DFT results

MgO (Fm-3m) | PET-OMat-S+D3(BJ) (machine-learned potential) | shear modulus (Hill average): 127.6 GPa | Young's modulus (Hill average): 301.2 GPa | elastic constant C11: 300.4 GPa | elastic constant C12: 85.31 GPa | elastic constant C44: 143.1 GPa | Poisson's ratio (Hill average): 0.180 [experiment: shear modulus = 130.8 GPa, Young's modulus = 310 GPa (at room temperature, on a single crystal), C11 = 297.08 GPa (single crystal, 298 K), C12 = 95.1 GPa (293 K), C44 = 151.4 GPa (NaCl type, single crystal), Poisson's ratio = 0.18 (298 K)]
TiRhAl2 (P-6m2, no. 187) | PET-MAD-S 1.6 (machine-learned potential) | elastic constant C44: 74.52 GPa | Poisson's ratio (Hill average): 0.310 | longitudinal speed of sound in a polycrystal: 5.952 km/s | transverse speed of sound in a polycrystal: 3.125 km/s | elastic Debye temperature: 419.2 K